Computed values

SevenNet-l3i5 (machine-learned potential) run on AlIn₂O₆Sc (R3, #146) finished: formation energy = -2.37 eV/atom
r2SCAN run on B₄YZr (Immm, #71) (remark: doubtful: it includes the strain energy of another functional's geometry) finished: formation energy = -0.83 eV/atom
LDA run on AlGaIn₂O₆ (R3, #146) (remark: doubtful: it includes the strain energy of another functional's geometry) finished: formation energy = -2.33 eV/atom
PBE run on BiLi₂NbO₆ (C2/m, #12) (remark: doubtful: it includes the strain energy of another functional's geometry) finished: formation energy = -1.85 eV/atom
PBEsol run on AuKS (Cmcm, #63) finished: formation energy = -0.73 eV/atom
PBE run on S₄Se₃TeZn₈ (Pm, #6) finished: formation energy = -0.70 eV/atom
PBE run on CaO₆Pb₂W (I4/m, #87) finished: formation energy = -1.99 eV/atom
r2SCAN run on Ta3WN4 (Imm2) finished: formation energy = -1.06 eV/atom
revPBE run on Al₃As₂P (Cmc2₁, #36) finished: formation energy = -0.54 eV/atom
revPBE run on AsAuK₅P (P6₃mc, #186) finished: formation energy = -0.41 eV/atom
PET-OMAD-S (machine-learned potential) run on BaHgPb (C2/m, #12) finished: formation energy = -0.56 eV/atom
r2SCAN+D3(BJ) run on In₃SSe₂ (Cm, #8) finished: formation energy = -0.69 eV/atom
PBEsol run on TiW (Cmmm) finished: formation energy = -0.03 eV/atom
vdW-DF-cx run on Pt₃Sc₂Si₂ (Pbam, #55) (remark: doubtful: it includes the strain energy of another functional's geometry) finished: formation energy = -1.20 eV/atom
PBEsol run on CoAl3 (Pm-3m) finished: formation energy = -0.21 eV/atom [experiment: CoAl3 (phase not stated): formation enthalpy = -36.4 kcal/mol (298 K)]
PW91 run on Ag₆Cu₈NiPt (Pm, #6) (remark: doubtful: it includes the strain energy of another functional's geometry) finished: formation energy = 0.10 eV/atom
r2SCAN run on BaH2GeO4 (I-42d) finished: formation energy = -1.99 eV/atom
LAK run on Co₂Fe₃Ni₃ (Pm, #6) (remark: doubtful: it includes the strain energy of another functional's geometry) finished: formation energy = 0.05 eV/atom
PBE run on Al₃BiO₆ (R3, #146) finished: formation energy = -2.39 eV/atom
WC run on SiGe3N4O2 (P1) (remark: doubtful: it includes the strain energy of another functional's geometry) finished: formation energy = -0.84 eV/atom
PET-MAD-S 1.6+D3(BJ) (machine-learned potential) run on BrCl₅Cs₂Pb₂ (I4/mmm, #139) finished: formation energy = -1.80 eV/atom
PBE run on alpha-F₃Ga finished: formation energy = -2.58 eV/atom [experiment: formation enthalpy = -3.0134 eV/atom (298 K)]
PET-OMat-S (machine-learned potential) run on MnFe2Ni9 (P4/mmm) finished: formation energy = -0.10 eV/atom
rev-vdW-DF2 run on delta′-NTi₂ (remark: doubtful: it includes the strain energy of another functional's geometry) finished: formation energy = -1.43 eV/atom [experiment: NTi2 (P42/mnm): formation enthalpy = -397.4 kJ/mol, or -1.373 eV/atom (handbook value quoted as experimental)]